Simulation summary

CaCr2O8Sr (#119) was studied in DFT (r2SCAN), where its G_VRH equals 24.95 GPa, its VRH-averaged elastic modulus E equals 67.11 GPa, its C11 equals 135.5 GPa, its C12 equals 18.92 GPa and its C13 equals 42.49 GPa.
Within optPBE-vdW, PSb3Ti (#6) (under uniaxial strain of +3% in the [010] direction) is found to have a volume of 25.3 A^3/atom.
Within DFT (PBEsol), zinc-blende PoZn is found to have a G_VRH of 18.64 GPa, a VRH-averaged elastic modulus E of 48.82 GPa, a C11 of 58.53 GPa, a C12 of 34.76 GPa, a C44 of 25.21 GPa and a polycrystalline Poisson's ratio ν (Hill average) of 0.309.
Ca3P2 (#194) was studied in DFT (LDA) (remark: doubtful: it includes the strain energy of another functional's geometry), where its formation energy equals -1.05 eV/atom. Experimentally, Ca3P2 (phase not stated) has a formation enthalpy of -506.5 kJ/mol, or -1.05 eV/atom (298 K, relative to white phosphorus).
Se10SnTi4 (#164) was studied in rev-vdW-DF2, where its DOS within ~0.4 eV of E_F equals 0.378 states/eV per atom.
ZnWSe4 (P21212) was studied in DFT (PBEsol), where its DOS within ~0.4 eV of E_F equals 0.487 states/eV per atom and its energy relative to the ordered P2/c structure equals -4.517 meV/atom.
AlNp2Rh2 (#127) was studied in PET-OMat-S (machine-learned potential), where its formation energy equals -0.35 eV/atom.
C5H4Br2OS2 (#15) was studied in evGW0@r2SCAN, where its theoretical minimum direct band gap equals 4.829 eV.
Within OFR2, Ta2Zn (#69) is found to have a reflectance (589 nm) of 52.91 %, a n at 589 nm of 3.024, an optical extinction coefficient at a wavelength of 589 nm of 3.081, a n at 193 nm of 1.501 and an optical extinction coefficient at a wavelength of 193 nm of 2.569.
Within MS1, IrSn2 (#225) (biaxial ε_∥ = -1.5%, (110) plane) is found to have a volume of 20.9 A^3/atom. When unstrained IrSn2 (Fm-3m) is measured, the volume is 21.22 Å³/atom (diffraction).
Within DFT (r2SCAN), Nb3Mo2Ru (Cmmm) (+1.5% biaxial strain in the (001) plane, other dimensions held) is found to have a DOS within ~0.4 eV of E_F of 0.559 states/eV per atom, a strain energy per atom of 11.86 meV/atom and a direction-averaged in-plane stress σ_ip (positive for tension) of 7.896 GPa.
Mg4Pb3SnSr4 (#6) was studied in DFT (LDA), where its theoretical bandgap equals 0.00 eV.
Within PET-MAD-S 1.6 (machine-learned potential), Al6HfIn4Ti (#121) (remark: without LO-TO splitting) is found to have a highest optical phonon frequency at Γ of 306 1/cm.
ordered Zr0.75Ti0.25O2 (#121) (biaxial ε_∥ = +0.8%, (001) plane) was studied in GW (G0W0@r2SCAN), where its theoretical bandgap equals 5.29 eV.
Within PET-MAD-S 1.6 (machine-learned potential), AgAs4Hf2 (#115) (remark: without LO-TO splitting) is found to have a highest optical phonon frequency at Γ of 243 1/cm.
AlGa3SSe3 (#156) was studied in TPSSh, where its theoretical bandgap equals 1.69 eV.